According to DFT-PBE, NiCuAl2 in P4/mmm (ε = +3% along [001], all other strain components zero) has a near-Fermi-level density of states (DOS, window half-width ≈ 0.2 eV) of 0.237 states/eV per atom, an average v_F of 9.095 10⁵ m/s and a ΔE vs. the undeformed cell of 4.664 meV atom⁻¹. At the DFT-PBE level, BaCaZr2O6 in P4/mmm (P = 10 GPa) shows a volume per atom of 13.7 Å³ per atom. According to DFT-PBEsol, Sr2RuSnO6 in I4/m (P = 2.5 GPa) has a near-Fermi-level density of states (DOS, window half-width ≈ 0.2 eV) of 0.495 states/eV per atom, a near-E_F spin polarization of -99.58 % and a maximum local spin moment of 1.045 Bohr magnetons. At the DFT-PBEsol level, LuYCo4 in F-43m (treated as non-magnetic) (remark: doubtful: it includes the strain energy of another functional's geometry) shows a relative energy (reference: run with ferromagnetic initial moments) of 18.21 meV per Co atom. At the PET-OMat-S (machine-learned potential) level, Pb3C2Ge in Cm shows a volume per atom of 23.3 Å³ per atom. According to PBE+D3, CsHgBr3 in Amm2 (P = 0.5 GPa) (remark: doubtful) has a volume per atom of 35.1 Å³ per atom. Experimentally, CsHgBr3 (P32) at ambient pressure has a volume of 37.04 Å³/atom (296 K, diffraction). According to PET-MAD-S 1.6 (machine-learned potential), Pb3ZrF10 in Pmmm has a volume per atom of 14.0 Å³ per atom. When Pb3ZrF10 (Cmcm) is measured, the volume is 14.49 Å³/atom (diffraction). According to DFT-r2SCAN, Ru3Pd2Ge2Si3 in Cmmm (P = 3 GPa) has an a-axis length of 4.219 Å, a cell length b of 21.30 Å, a lattice parameter c of 2.963 Å, a theoretical density of 9.295 g/cm³, a ⟨d_NN⟩ of 2.560 Å and a minimum first-shell distance around Si of 2.556 Å. At the PBE+D3(BJ) level, W3MoS4Se4 in P3m1 shows a hole conductivity effective mass (directional harmonic mean) of 0.826 m_e. According to PBE+D3(BJ), Mo2Se3Te in P3m1 has a volume per atom of 20.8 Å³ per atom. According to GFN1-xTB (tight binding), Sn2Ge3Si3 in Cm (+1.2% uniaxial deformation along [100]) has a volume per atom of 25.2 Å³ per atom. According to GLLB-SC, SiGe in I-4m2 has a hole conductivity effective mass (directional harmonic mean) of 0.163 m_e. At the DFT-r2SCAN level, a sheet of MnBi2S4 shows a net spin moment of 0.71 Bohr magnetons per atom. At the MACE-MPA-0 (machine-learned potential) level, MgZnO2 in Pmc21 shows a total-energy difference E − E(ordered P3m1) of -4.602 meV atom⁻¹. According to DFT-PBE, TiHfO4 in Cmmm has an electron band mass of 0.96 m_e. At the MACE-MPA-0 (machine-learned potential) level, SnSb2Te4 in I-4m2 shows a volume per atom of 34.0 Å³ per atom. As measured, SnSb2Te4 (R-3m) has a volume of 31.94 Å³/atom (diffraction). At the DFT (LDA) level, CuAl2-type CrSb2 (treated as non-magnetic) (remark: doubtful: it includes the strain energy of another functional's geometry) shows a ΔE vs. ferromagnetic start of 199.8 meV per Cr atom. According to DFT (LDA), Ba2CaWO6 in I4/m (-4.5% biaxial strain in (110), no Poisson relaxation) has an electron band mass of 0.74 m_e. According to DFT-PBEsol, hexagonal La2O3 (biaxial ε_∥ = -1%, (0001) plane) has a volume per atom of 15.8 Å³ per atom. Experiment gives unstrained La2O3 (Ia-3) a volume of 18.62 Å³/atom (diffraction). According to DFT-HSE06, a sheet of MoSnS4 (on the lattice of ZrSnS4) has a calculated band-gap energy of 0.00 eV. According to RPBE, FeCo2Ni in P4/mmm (cell parameters taken from FePt2Ni) has a net spin moment of 1.79 Bohr magnetons per atom. At the PET-OMat-S (machine-learned potential) level, In3Ga3NAs5 in Pm (-0.8% uniaxial deformation along [001]) shows a ΔE vs. the undeformed cell of 0.502 meV atom⁻¹ and a uniaxial stress (+ tensile, − compressive) of -0.851 GPa. At the DFT-r2SCAN level, Cs2PbTe3 in Cmcm shows a near-Fermi-level density of states (DOS, window half-width ≈ 0.4 eV) of 0.224 states/eV per atom. At the PBE+D3(BJ) level, Be3HgO4 in I-42m shows an E_f of -1.89 eV/atom.